First-principles data

RuCu3Ga5 (I-4m2) was studied in r2SCAN, where its calculated density equals 7.619 g/cm^3, its nearest-neighbor distance averaged over all atoms equals 2.420 angstrom, its length of lattice vector a equals 3.919 angstrom, its c-axis lattice parameter equals 18.18 angstrom and its mean distance between the Ga site and its first-shell neighbors equals 2.689 angstrom.
ReF6 (R-3) was studied in GAM, where its magnetization M equals 0.14 μB per atom.
Within PBEsol, GeO2 (P2_1, No. 4) is found to have an electron effective mass m* of 0.48 m0.
Within r2SCAN, Rb2Ge3Te5 (C2/m, No. 12) is found to have a heat of formation of -0.46 eV/atom.
Within LDA, Ti3VO8 (C222, No. 21) (-2.25% biaxial strain in the (100) plane) (remark: doubtful: the cells may differ in a second way, such as a distortion that only some of them made, so their differences needn't come from the stated change) is found to have a magnetization M of 0.08 μB per atom.
Fr2AsOF5 (I4mm, No. 107) (at 4.5 GPa) was studied in PBEsol, where its computed smallest valence-to-conduction band gap at the same k-point equals 3.051 eV.
In the lab, Ag (phase not stated) shows a band gap of 0 eV (a metal, no gap). 4H hexagonal Ag was studied in HSE06, where its computed band gap equals 0.00 eV.
C14N2H6TeSe (P1, No. 1) was studied in rVV10 (remark: doubtful: the cell isn't fully relaxed), where its electron effective mass m* equals 0.43 m0.
Within SG4, SrBi2S4 (Cmcm, No. 63) (remark: doubtful) is found to have a reciprocal of the direction-averaged inverse hole effective mass of 0.337 m0.
Ca2Al3Ga5 (C222) was studied in HSE12+SOC, where its computed band gap equals 0.00 eV.
Within PET-OMat-S (machine-learned potential), CoZr4N5 (I4/m, No. 87) (remark: not the ground state) is found to have a volume per atom of 11.7 Å^3/atom.
Ru5Pt2Si2Ge2 (P3m1, No. 156) was studied in PBEsol, where its calculated density equals 11.35 g/cm^3, its nearest-neighbor distance averaged over all atoms equals 2.475 angstrom, its length of lattice vector a equals 4.079 angstrom, its c-axis lattice parameter equals 11.14 angstrom and its mean distance between the Pt site and its first-shell neighbors equals 2.793 angstrom.
Within r2SCAN, Pb2Ge3HgTe6 (C2/m, No. 12) (on the lattice of Pb2Sn3HgTe6) is found to have a nearest-neighbor distance averaged over all atoms of 3.035 angstrom and an average Ge-site bond length (6 nearest neighbors) of 3.104 angstrom.
Within MS0, Nb3VPt4Si4 (Pm) is found to have a near-Fermi-level density of states (DOS, window half-width ≈ 0.4 eV) of 0.504 states/eV per atom, a degree of spin polarisation around E_F of 5.81 % and a maximum atom-resolved spin moment of 1.815 Bohr magnetons.
Within PET-OMAD-S (machine-learned potential), Sc5PdSn4 (P4/mmm) is found to have a volume per atom of 21.0 Å^3/atom.
Be2ZnSe2Te (I-4m2) was studied in SevenNet-0 (machine-learned potential), where its C44 equals 32.83 GPa, its Voigt-Reuss-Hill Poisson ratio ν_VRH equals 0.325, its polycrystalline P-wave velocity equals 4.658 km s⁻¹, its polycrystalline transverse sound velocity equals 2.372 km s⁻¹ and its Debye temperature Θ_D from the average sound velocity equals 285.9 K.
A 2D sheet of NbS2 (+2% uniaxial strain in its plane, at right angles to a shortest lattice vector) was studied in MS2, where its computed band gap equals 0.00 eV.
CrNi6Si (P4/mmm, No. 123) was studied in PBEsol, where its near-Fermi-level density of states (DOS, window half-width ≈ 0.2 eV) equals 0.932 states/eV per atom, its degree of spin polarisation around E_F equals 59.36 % and its maximum atom-resolved spin moment equals 1.755 Bohr magnetons.
Within rev-vdW-DF2, TiPt2S6 (P-31m, No. 162) is found to have a volume per atom of 19.3 Å^3/atom.
Be2GeSiAs4 (I-4, No. 82) was studied in PET-OMat-S (machine-learned potential), where its heat of formation equals -0.20 eV/atom.
Within r2SCAN, CrIn (Fd-3m, No. 227) is found to have a heat of formation of 0.21 eV/atom.
Within LDA, ordered GaSe0.75S0.25 (P6_3mc, No. 186) is found to have a computed band gap of 0.88 eV.
Cs2TcF6 (P-3m1, No. 164) (+0.75% shear strain between [1-100] and [0001]) was studied in r2SCAN (remark: doubtful: the average over energy may be far from the value at the Fermi level itself, and can even change the other way), where its near-Fermi-level density of states (DOS, window half-width ≈ 0.2 eV) equals 1.828 states/eV per atom.
MnRh3O8 (R-3m, No. 166) was studied in HSE06, where its magnetization M equals 0.18 μB per atom.
Within HSE06, Sc5Ga4 (C2/m, No. 12) is found to have a softest optical mode frequency at q = 0 (negative if unstable) of 83.21 cm-1.
AgBaOH (P4/nmm) was studied in PBEsol, where its volume per atom equals 15.5 Å^3/atom.
Nb7Cu (I4/mmm, No. 139) (+5.4% shear strain between [001] and [100]) was studied in r2SCAN, where its nearest-neighbor distance averaged over all atoms equals 2.739 angstrom, its minimum first-shell distance around Cu equals 2.763 angstrom and its longest center-to-vertex distance in the Cu coordination polyhedron equals 2.865 angstrom.
CsNa2SbSe4 (I-42m) was studied in HSE06, where its heat of formation equals -0.90 eV/atom.
As measured, Ta (Im-3m) has a volume of 18.01 Å³/atom (diffraction). Ta (Im-3m, No. 229) was studied in rMS-RPBEl, where its volume per atom equals 17.8 Å^3/atom.
ordered PbS0.25Te0.75 (R-3m, No. 166) (+1.5% biaxial strain in the (0001) plane) was studied in r2SCAN, where its electron effective mass m* equals 0.53 m0.
Within r2SCAN+D3(BJ), C6H6O7 (P2_12_12_1, No. 19) (at 2 GPa) is found to have a computed smallest valence-to-conduction band gap at the same k-point of 4.856 eV.
PbVO3 (Pnma, No. 62) (on the lattice of CaVO3) was studied in PBEsol, where its computed band gap equals 0.00 eV.